Computed values

cubic barium zirconium oxide was studied in HSE06, where its calculated band gap equals 4.66 eV. In the lab, BaZrO3 (Pm-3m) shows a band gap of 5.3 eV (cubic perovskite).
platinum disulphide (P6$_3$mc) (-0.8% (0001) biaxial strain) was studied in r²SCAN+D3(BJ), where its strain normal to the (0001) plane equals 1.001 %.
Within AM05, Ag2Ga2Te3S (C2) (remark: doubtful: it includes the strain energy of another functional's geometry) is found to have an energy of mixing from AgGaS2 and AgGaTe2 in the I-42d structure of 21.72 meV/atom.
Zr2TiCo6Sn3 (Immm) was studied in LDA (remark: doubtful: it includes the strain energy of another functional's geometry), where its energy of mixing from ZrCo2Sn and TiCo2Sn in the Fm-3m structure equals 8.881 meV/atom.
1T-stannic selenide was studied in r²SCAN+D3(BJ), where its lattice constant a equals 3.826 Å, its density equals 5.825 g/cm³, its mean distance to the nearest neighbour equals 2.712 Å, its shortest distance from Sn to its first shell of neighbours equals 2.712 Å and its longest distance from Sn to its first shell of neighbours equals 2.712 Å. Experiment gives it a = 3.811, c = 6.137 Å (powder X-ray diffraction) and a density of 6.01 g/cm³ (trigonal).
Within HSE06, CdSiP2 (I-42d) (+0.5% uniaxial strain along [100]) is found to have a lattice constant c of 10.46 Å, a density of 3.950 g/cm³, a mean distance to the nearest neighbour of 2.334 Å, a shortest distance from Si to its first shell of neighbours of 2.255 Å, a longest distance from Si to its first shell of neighbours of 2.257 Å and a mean transverse strain of -0.170 %. Experimentally, unstrained CdSiP2 (chalcopyrite, I-42d) has a density of 4 g/cm³. Experimentally, unstrained CdSiP2 (tetragonal, I-42d) has a = 5.678, c = 10.423 Å.
ThCr2Si2-type Ni$_2$LaAs$_2$ was studied in r2SCAN, where its volume equals 17.3 Å³ per atom.
Within PBEsol, ZnLiRbS$_2$ (C2/c) (+4.5% (100) biaxial strain) is found to have a lowest optical phonon at the zone centre (negative if imaginary) of 39.64 cm⁻¹, a mean electronic relative permittivity of 4.452 and a long-wavelength refractive index (mean over directions) of 2.110.